According to r²SCAN+D3(BJ), CdZn₃S₂Se₂ [R3m, no. 160] has an electron band mass of 0.15 mₑ.

According to HSE06 hybrid DFT, Rb4Pd3Ni3S8 [C2] (+2% biaxial strain in the (001) plane) has a calculated energy gap of 2.33 eV.

According to WC, CsCuBr₃ [P6₃/mmc, no. 194] has a near-Fermi-level density of states (DOS, window half-width ≈ 0.2 eV) of 0.865 states/eV per atom and a largest on-site spin moment of 0.236 μ_B.

According to GGA-PBE, rock-salt TaC [Fm-3m] (remark: without LO-TO splitting) has a highest optical phonon frequency at Γ of 546 cm-1.

At the PET-OMat-S (machine-learned potential) level, TiVO₄ [Cmmm, no. 65] ((100)-plane biaxial strain: +2.4%) shows a V/N of 10.9 A^3/atom.

According to GGA-PBEsol, a 2D sheet of W₃S₅Se (uniaxial ε = +2.25% along the shortest lattice translation) (remark: doubtful) has an electron affinity χ of 3.76 eV.

At the EAM (force field) level, beta-NiAl (uniaxially strained by +3.6% along [001], zero transverse strain) shows a lowest Γ-point phonon frequency excluding acoustic modes (imaginary reported as negative) of 302.5 cm-1.

At the GGA-PBEsol level, SbTaO₄ [Cmmm, no. 65] shows a calculated lowest direct bandgap of 0.904 eV. In experiments on SbTaO4 (Pna21), the band gap is 3.7 eV (powder, diffuse reflectance).

According to GFN1-xTB (tight binding), Si4CGe3 [Amm2] (+3% uniaxial strain along [100]) has a V/N of 20.0 A^3/atom.

According to GGA-PBE, Hg₄GeS₆ [Cc, no. 9] ((001) biaxial strain, ε∥ = +1.5%, ε⊥ = 0) has an elastic strain energy of 2.222 meV/atom and an average in-plane stress (σxx + σyy)/2 (tensile > 0) of 1.036 GPa.

According to GGA-PBE, W₂MoO₉ [Cmmm, no. 65] (under uniaxial strain of +1.5% in the [010] direction) has a maximum distance from O to its first-shell neighbors of 1.936 Å and an average transverse strain of -0.191 %.

According to GGA-PBEsol, ordered RuGe₀.₁₂₅Si₀.₈₇₅ [R3, no. 146] has a V/N of 13.0 A^3/atom.

According to GGA-PBEsol, Mo₂NbCN₂ [Pm, no. 6] ((001)-plane biaxial strain: -1.2%) has a calculated energy gap of 0.00 eV.

According to GGA-PBE, 8H-ZnS [P63mc] (-1.5% uniaxial strain along [0001]) has a V/N of 20.0 A^3/atom. In experiments on unstrained ZnS (8-layer polytype, P63mc), the volume is 19.71 Å³/atom (diffraction).

At the MACE-MPA-0 (machine-learned potential) level, FeNiCdZn [Pmm2, no. 25] ((001)-plane biaxial strain: -2.4%) shows an elastic strain energy of 8.037 meV/atom and an average in-plane stress (σxx + σyy)/2 (tensile > 0) of -3.717 GPa.

According to BLYP, Co₂InSb [P2₁, no. 4] (remark: doubtful: the average over energy may be far from the value at the Fermi level itself, and can even change the other way) has a near-Fermi-level density of states (DOS, window half-width ≈ 0.2 eV) of 0.590 states/eV per atom.